Computed values

r2SCAN meta-GGA gives tetragonal MgZnO2 (I41/amd) a volume per atom of 9.5 A^3/atom.
r2SCAN meta-GGA predicts that copper has a volume per atom of 11.5 A^3/atom. In the lab, Cu (Fm-3m) shows a volume of 11.81 Å³/atom (diffraction).
GGA-PBE predicts that tetragonal La2CoAlO6 (P4/mmm) has a lattice parameter a of 5.384 angstrom, a lattice parameter c of 3.815 angstrom, a crystallographic density Dx of 6.902 g/cc and a nearest-neighbor distance averaged over all atoms of 2.058 angstrom.
PET-OMat-S (machine-learned potential) gives B4NPAs2 (P-42m) a ΔHf of 0.00 eV atom⁻¹.
GGA-PBEsol gives cubic Sr3SbCl3 (Pm-3m) a total (electronic + ionic) dielectric constant of 16.0.
GGA-PBEsol predicts that cubic Lu2TiCoO6 (Fm-3m) has a crystallographic density Dx of 8.684 g/cc, a nearest-neighbor distance averaged over all atoms of 2.023 angstrom, a lattice parameter a of 7.505 angstrom and a mean distance between the lutetium site and the 12 closest atoms of 2.654 angstrom.
GGA-PBE gives tetragonal Pb2AlTaO6 (P4/mmm) (under +4.5% shear between [001] and [110]) a reciprocal of the direction-averaged inverse hole effective mass of 0.463 m_e.
GGA-PBEsol predicts that monoclinic In4Ga2P3As3 (Cm) (-2.25% uniaxial deformation along [001]) has a lattice parameter a of 18.22 angstrom, a length of lattice vector b of 4.116 angstrom, a lattice parameter c of 8.078 angstrom, a crystallographic density Dx of 5.153 g/cc, a nearest-neighbor distance averaged over all atoms of 2.481 angstrom and a smallest first-neighbour distance of phosphorus of 2.412 angstrom.
GGA-PBEsol predicts that a two-dimensional structure of MoSeTe (in-plane εxx = εyy = +3%) has a nearest-neighbor distance averaged over all atoms of 2.607 angstrom, a separation of the outermost nuclei along the surface normal of 3.399 angstrom, a smallest first-neighbour distance of tellurium of 2.713 angstrom and a maximum first-shell Te–neighbour separation r_max of 2.713 angstrom.
DFT-LDA predicts that tetragonal hafnium germanate (I-4m2) has a reciprocal of the direction-averaged inverse hole effective mass of 3.711 m_e, a modulus of rigidity (Hill average) of 61.98 GPa, an aggregate Young's modulus Y (VRH) of 168.6 GPa, a C11 of 356.0 GPa and a C12 of 110.2 GPa.
GGA-PBEsol predicts that rhombohedral RuCoSi4 (R-3m) has a lattice parameter a of 3.741 angstrom, a lattice parameter c of 20.21 angstrom, a crystallographic density Dx of 5.537 g/cc, a nearest-neighbor distance averaged over all atoms of 2.302 angstrom, a smallest first-neighbour distance of ruthenium of 2.433 angstrom and a maximum first-shell Ru–neighbour separation r_max of 2.535 angstrom.
GLLB-SC predicts that trigonal Ba3SrTa2O9 (P-3m1) (remark: doubtful) has a reciprocal of the direction-averaged inverse hole effective mass of 1.942 m_e.
r2SCAN meta-GGA gives trigonal Ni2CuSn (P3m1) (biaxial ε∥ = -3%, (0001) plane) a volume per atom of 12.5 A^3/atom. Experimentally, unstrained Ni2CuSn (Fm-3m) has a volume of 13.05 Å³/atom (diffraction).
GGA-PBEsol gives trigonal MgCd2Zn5S8 (P3m1) (remark: doubtful: it includes the strain energy of another functional's geometry) a ΔHf of -0.82 eV atom⁻¹.
LAK predicts that TiNbGe2 (Cmmm) (-1.5% biaxial strain in the (001) plane) has a near-Fermi-level density of states (DOS, window half-width ≈ 0.2 eV) of 0.467 states/eV per atom, a Fermi-surface average of vF of 4.495 10⁵ m/s, a strain energy of 4.178 meV per atom and a ⟨σ∥⟩ (tension positive) of -2.752 GPa.
GGA-PBE gives a two-dimensional structure of Sn2ZrTiS8 a nearest-neighbor distance averaged over all atoms of 2.525 angstrom, a separation of the outermost nuclei along the surface normal of 2.994 angstrom, a lattice parameter a of 3.617 angstrom, a length of lattice vector b of 12.76 angstrom and a mean distance between the tin site and the 6 closest atoms of 2.585 angstrom.
GGA-PBEsol gives monoclinic Na6VWO8 (P2) a total magnetic moment per atom of 0.06 μB per atom.
GGA-PBEsol gives monoclinic ZrTi2N3 (C2/c) a ΔHf of -1.90 eV atom⁻¹.
GGA-PBE predicts that rhombohedral Mg2CdZn5O8 (R3m) (biaxially strained by +1.5% in the (0001) plane, cell otherwise fixed) has a theoretical direct band gap of 0.386 eV.
LAK predicts that orthorhombic Ga2AlN3 (Imm2) has a theoretical direct band gap of 3.376 eV. When Ga2AlN3 (alloy, P63mc) is measured, the band gap is 4.09 eV (film, photoluminescence peak).
GGA-PBEsol predicts that hexagonal Y2TlP3 (P-6m2) has a ΔHf of -0.80 eV atom⁻¹.
PET-MAD-S 1.6 (machine-learned potential) predicts that rhombohedral GaAlO3 (R3c) (pressurized to 2.5 GPa) has a volume per atom of 9.0 A^3/atom.
AM05 gives tetragonal NbAg2 (I4/mmm) (pressurized to 9 GPa) a volume per atom of 15.8 A^3/atom.
r2SCAN meta-GGA predicts that trigonal In2GaAs3 (P3m1) has a ΔHf of -0.39 eV atom⁻¹.